DFT results

With SevenNet-l3i5 (machine-learned potential), we obtain for Na6ZnAl2 (C2/m) a mean atomic volume of 27.7 Å³/atom.
Calculations on a two-dimensional crystal of CoO2 (bilayer, parallel stacking, O over O) with PBE+D3(BJ) yield a D(E) averaged from about 0.2 eV below to about 0.2 eV above EF of 0.745 states/eV per atom, a spin polarisation in the vicinity of the Fermi level of -77.37 %, a largest on-site spin moment of 0.744 Bohr magnetons and a binding energy per unit area between the two layers of 0.237 J m⁻².
With PBE+D3, we obtain for ordered Mg0.5Cd0.5O (P-4m2) an effective mass of electrons of 0.21 m_e.
With PBEsol, we obtain for B3 AlAs a density of 3.691 g/cm³, an average nearest-neighbor distance of 2.460 Å, a unit cell dimension a of 5.681 Å and an avg. distance from As to its 4 NNs of 2.460 Å. Experiment gives it a density of 3.76 g/cm³ (zincblende, calculated from lattice parameter) and a = 5.662 Å.
Calculations on a two-dimensional crystal of BiSbSeTe2 with PBE+D3 (remark: doubtful) yield an ionisation energy of 5.09 eV.
Calculations on a two-dimensional crystal of InTe (bilayer, parallel stacking, Te above a hollow site) with r²SCAN+D3(BJ) yield an EA of 3.86 eV.
Calculations on CHfNNb (P3m1) with r2SCAN yield a density of 10.82 g/cm³, an average nearest-neighbor distance of 2.234 Å, a unit cell dimension a of 3.116 Å, a c-axis lattice parameter of 5.429 Å and an avg. distance from Hf to its 6 NNs of 2.270 Å.
With LDA, we obtain for a two-dimensional crystal of Al2S4Zn (untwisted bilayer, S over a subsurface S site of the other layer) (remark: doubtful) a work function of 3.44 eV.
With LDA, we obtain for Pb2CGe (P63mc) a D(E) averaged from about 0.4 eV below to about 0.4 eV above EF of 0.341 states/eV per atom.
Calculations on AuAgInSn (Pmm2) (1 + 1 superlattice) with PBEsol yield a mean atomic volume of 22.1 Å³/atom.
With LDA, we obtain for NbMoCr2Al2C2 (P3m1) (1 + 1 superlattice) a mean atomic volume of 12.1 Å³/atom.
With PBEsol, we obtain for Br6CeLa (P-6) a net spin moment of 0.12 μB/atom.
With HSE06@PBE, we obtain for a two-dimensional crystal of MoSe2 (double layer, 180° relative rotation, Se facing a hollow of the other layer) an ionisation energy of 5.24 eV.
Calculations on MnPtTe2 (Pmma) with PBEsol yield a computed electronic band gap of 0.00 eV.
Calculations on AgLi2Sb (Fm-3m) with PBEsol (remark: doubtful: the cell's symmetry or starting geometry may have kept it from a lower structure) yield a mean atomic volume of 16.9 Å³/atom. As measured, AgLi2Sb (F-43m) has a volume of 17.83 Å³/atom (diffraction).
Calculations on ordered Ga0.5Al0.25In0.25Sb (Pmm2) (superlattice with a 1 + 1 repeat) with PBEsol (remark: doubtful: it includes the strain energy of another functional's geometry) yield a ΔHf of -0.09 eV per atom.
Calculations on RuPd (R-3m) (1 + 1 superlattice) with LDA yield a computed electronic band gap of 0.00 eV.
With PET-OMat-S (machine-learned potential), we obtain for AuCuPd (P2/m) (superlattice with a 1 + 1 repeat) a ΔHf of -0.08 eV per atom.
With PBE, we obtain for CoPd3Se2Te2 (P3m1) a D(E) averaged from about 0.4 eV below to about 0.4 eV above EF of 0.700 states/eV per atom.
With HSE06@PBE, we obtain for a two-dimensional crystal of MoTe2 (double layer, 180° relative rotation, Te facing a hollow of the other layer) an ionisation energy of 4.96 eV.
Calculations on As2BaNi2 (C2/m) with PET-OMat-S (machine-learned potential) yield a mean atomic volume of 20.4 Å³/atom.
With PBE+D3(BJ), we obtain for a two-dimensional crystal of ordered In0.5Ga0.5S (180°-twisted bilayer, S-on-In stacking) a computed electronic band gap of 1.50 eV.
Calculations on Al3AsP2 (Cm) with GFN1-xTB (tight binding) yield a mean atomic volume of 21.4 Å³/atom.
With MACE-MPA-0 (machine-learned potential), we obtain for BaO3Ta (Pm-3m) a ΔHf of -3.00 eV per atom.